First-principles data

SevenNet-l3i5 (machine-learned potential) gives Ga3LuO6 in R3 an atomic volume of 10.9 Å³/atom.
GFN1-xTB (tight binding) gives TaW6 in C2/m (under biaxial strain of -2.4% in the (001) plane) a strain energy of 32.23 meV/atom and a mean in-plane stress σ∥ (positive = tensile) of -13.04 GPa.
DFT-LDA predicts that strontium titanate in Imma (under biaxial strain of -0.8% in the (001) plane) has a directionally averaged hole effective mass (harmonic mean) of 1.426 m₀, a strain energy of 1.779 meV/atom and a mean in-plane stress σ∥ (positive = tensile) of -3.134 GPa.
DFT (PBEsol) gives Pt4GeSi3 in R3 (keeping the Ni4GeSi3 lattice) an average nearest-neighbour interatomic distance of 2.329 Å and an average distance from the Pt site to its 13 nearest neighbors of 2.613 Å.
HSE06@PBE predicts that Al6P5As in R3 has a theoretical minimum direct band gap of 2.994 eV.
rSCAN gives NbWTi2O8 in Immm a density of states N(E) averaged over approximately EF ± 0.4 eV of 0.502 states/eV per atom.
PET-OMat-S+D3(BJ) (machine-learned potential) gives rutile germanium dioxide in P42/mnm (applied [100]–[001] shear of +6.75%) a strain energy of 18.70 meV/atom and a shear stress of 9.106 GPa.
r2SCAN meta-GGA predicts that Sn3Si3C2Ge4 in Pmm2 (+1% biaxial strain in the (100) plane) has a longest Ge–neighbour distance in the first coordination sphere of 2.590 Å and an ε⊥ (normal to the (100) plane) of -0.712 %.
DFT (PBE) gives Mo2Ti3N5 in Immm an atomic volume of 9.8 Å³/atom.
r2SCAN meta-GGA gives LiBi in P4/mmm (at 2 GPa) (remark: doubtful) a density of states N(E) averaged over approximately EF ± 0.2 eV of 0.296 states/eV per atom.
DFT (PBE) gives Al4P2AsSb in Pmm2 (-1.5% uniaxial strain along [001]) a strain energy of 1.213 meV/atom and a uniaxial stress (+ tensile, − compressive) of -1.076 GPa.
r2SCAN meta-GGA predicts that beryllium in P63/mmc has a density of states N(E) averaged over approximately EF ± 0.2 eV of 0.058 states/eV per atom.
DFT (PBEsol) gives InAlPSb in Pmm2 (+2.4% axial strain along [001] at fixed cross-section) an average nearest-neighbour interatomic distance of 2.542 Å, a shortest bond length from Al to its first coordination sphere of 2.456 Å and a longest Al–neighbour distance in the first coordination sphere of 2.656 Å.
PET-OMat-S (machine-learned potential) predicts that PtGeSeTe in P4/mmm has an atomic volume of 21.7 Å³/atom.
DFT (PBE) gives RuCo2Cu in Cm (remark: doubtful) a density of states N(E) averaged over approximately EF ± 0.2 eV of 1.129 states/eV per atom.
As measured, Se (P3221) has a volume of 26.10 Å³/atom (diffraction). PET-OMat-S (machine-learned potential) gives gray selenium an atomic volume of 29.8 Å³/atom.